{"formula": "NaAgTlPO4", "sg": "I-4", "xc": "DFT-HSE06", "calculated density [g/cc]": 5.954, "mean NN distance [Å]": 1.911, "a-axis length [Å]": 5.638, "unit-cell parameter c [Å]": 7.549, "Ag-site bond length averaged over the 4 nearest neighbours [Å]": 2.386}
{"formula": "Cr4N3", "sg": "I4/mmm", "xc": "DFT-r2SCAN", "calculated density [g/cc]": 5.955, "mean NN distance [Å]": 2.047, "a-axis length [Å]": 4.129, "unit-cell parameter c [Å]": 8.177, "avg. 1NN shell distance (Cr site) [Å]": 2.059}
{"formula": "ZrTaSn2S8", "sg": "P2/m", "xc": "r2SCAN+D3(BJ)", "calculated density [g/cc]": 4.709, "mean NN distance [Å]": 2.513, "a-axis length [Å]": 8.678, "b-axis length [Å]": 3.583, "unit-cell parameter c [Å]": 8.728, "angle between the a and c axes of the conventional cell [deg]": 95.46}
{"formula": "GaAl5P5N", "sg": "P3m1", "xc": "DFT-r2SCAN", "calculated density [g/cc]": 2.758, "mean NN distance [Å]": 2.256, "a-axis length [Å]": 3.747, "unit-cell parameter c [Å]": 18.50, "N-site bond length averaged over the 4 nearest neighbours [Å]": 2.153}
{"formula": "NbIrGa5", "sg": "P4/mmm", "xc": "DFT-r2SCAN", "calculated density [g/cc]": 9.197, "mean NN distance [Å]": 2.598, "a-axis length [Å]": 4.207, "unit-cell parameter c [Å]": 6.464, "Nb-site bond length averaged over the 14 nearest neighbours [Å]": 2.912}
{"formula": "chalcopyrite LiInSe2", "sg": "I-42d", "xc": "DFT-PBEsol", "calculated density [g/cc]": 4.479, "mean NN distance [Å]": 2.551, "a-axis length [Å]": 5.964, "unit-cell parameter c [Å]": 11.66, "In-site bond length averaged over the 4 nearest neighbours [Å]": 2.589, "observed": "a = 5.807, c = 11.81 Å (powder); LiInSe2 (orthorhombic, Pna21): density 4.47 g/cm³"}
{"formula": "GaBi", "sg": "I4/m", "xc": "DFT-r2SCAN", "calculated density [g/cc]": 8.856, "mean NN distance [Å]": 2.906, "a-axis length [Å]": 11.36, "unit-cell parameter c [Å]": 3.238, "Ga-site bond length averaged over the 9 nearest neighbours [Å]": 3.042}
{"formula": "LiBaSrO6At", "sg": "F-43m", "xc": "DFT-PBEsol", "calculated density [g/cc]": 6.570, "mean NN distance [Å]": 2.176, "a-axis length [Å]": 8.162, "Li-site bond length averaged over the 6 nearest neighbours [Å]": 2.096}
{"formula": "Ni3CdAl2", "sg": "P4/mmm", "xc": "DFT-r2SCAN", "calculated density [g/cc]": 7.441, "mean NN distance [Å]": 2.492, "a-axis length [Å]": 2.875, "unit-cell parameter c [Å]": 9.245, "Cd-site bond length averaged over the 8 nearest neighbours [Å]": 2.757}
{"formula": "LuZnSbO", "sg": "P4/nmm", "xc": "DFT-r2SCAN", "calculated density [g/cc]": 8.295, "mean NN distance [Å]": 2.469, "a-axis length [Å]": 4.016, "unit-cell parameter c [Å]": 9.384, "Lu-site bond length averaged over the 4 nearest neighbours [Å]": 2.243}
{"formula": "MgZrN2", "sg": "P3m1", "xc": "DFT-r2SCAN", "calculated density [g/cc]": 4.691, "mean NN distance [Å]": 2.085, "a-axis length [Å]": 3.283, "unit-cell parameter c [Å]": 5.444, "Mg-site bond length averaged over the 4 nearest neighbours [Å]": 2.128}
{"formula": "Ir4NiCu5", "sg": "P3m1", "xc": "DFT-PBEsol", "calculated density [g/cc]": 15.01, "mean NN distance [Å]": 2.561, "a-axis length [Å]": 2.638, "unit-cell parameter c [Å]": 21.02, "Ir-site bond length averaged over the 12 nearest neighbours [Å]": 2.640}
{"formula": "SnMo2S8", "sg": "P-3m1", "xc": "r2SCAN+D3(BJ)", "calculated density [g/cc]": 3.350, "mean NN distance [Å]": 2.208, "a-axis length [Å]": 7.091, "unit-cell parameter c [Å]": 6.455, "Sn-site bond length averaged over the 6 nearest neighbours [Å]": 2.564}
{"formula": "TaCr2MnO8", "sg": "Cm", "xc": "DFT-r2SCAN", "calculated density [g/cc]": 5.562, "mean NN distance [Å]": 1.855, "a-axis length [Å]": 12.21, "b-axis length [Å]": 3.798, "unit-cell parameter c [Å]": 6.322, "angle between the a and c axes of the conventional cell [deg]": 107.6}
{"formula": "FeCoB2", "sg": "P21/m", "case": "P21/m order with 60% unlike pairs", "xc": "DFT-PBEsol", "calculated density [g/cc]": 7.439, "mean NN distance [Å]": 1.966}
{"formula": "phi-AgIn2", "sg": "I4/mcm", "xc": "DFT-r2SCAN", "calculated density [g/cc]": 8.323, "mean NN distance [Å]": 2.930, "minimum first-shell coordination distance d_min of In [Å]": 2.962, "largest In–ligand distance in the first coordination shell [Å]": 3.665}